First-principles data

According to SCAN, WAs (P6_3mc) has a density of states N(E) averaged over approximately EF ± 0.2 eV of 0.887 states/eV per atom and a Fermi-surface average of vF of 3.733 10⁵ m/s.

At the PBE+D3(BJ) level, TaWS4 (P-6m2) shows a theoretical density of 7.543 g/cc, an avg. NN distance rNN of 2.437 Å, a cell length a of 3.228 Å, a unit-cell parameter c of 12.03 Å and an avg. NN distance at the W site (6 neighbors) of 2.422 Å.

According to PBEsol, chalcopyrite MgSiP2 (I-42d) (+1.6% uniaxial strain along [001]) (remark: doubtful) has an orientationally averaged electronic relative permittivity εr,∞ of 8.835 and a long-wavelength index of refraction (isotropic average) of 2.972. Measurements on unstrained MgSiP2 (I-42d) find an electronic permittivity of 7.622 (single crystal, along c, ellipsometry).

At the PBEsol level, wurtzite silicon carbide (-0.75% strain applied along the [11-20] axis) shows a calculated smallest direct gap of 3.867 eV. Measurements on unstrained SiC (3C, F-43m) find a smallest direct gap of 6.0 eV (298 K).

At the PBEsol level, Ga5BP6 (Cm) shows an atomic volume of 18 Å^3/atom.

According to PBEsol, NaLaZr2O6 (Fm-3m) has a ΔEf of -3.1 eV/atom.

According to PBEsol, nickel oxide (NiO) (Fm-3m) (remark: doubtful) has a density of states N(E) averaged over approximately EF ± 0.2 eV of 0.908 states/eV per atom, a Fermi-surface average of vF of 4.219 10⁵ m/s, a GH of 50.99 GPa, a Young's modulus (Voigt–Reuss–Hill average) of 142.7 GPa, a C11 of 337.6 GPa and a C12 of 184.8 GPa. Experiment gives NiO (Fm-3m) a shear modulus of 90.8 GPa (at 298 K, from the elastic constants), a Young's modulus of 220 GPa (298 K, fully dense), a C11 of 271 GPa (298 K, ultrasonic) and a C12 of 125 GPa (298 K, ultrasonic).

At the PET-OMat-S (machine-learned potential) level, Na2H2NCl (Pm) shows a min. optical phonon freq. at Γ (imag. as negative) of -2478 1/cm.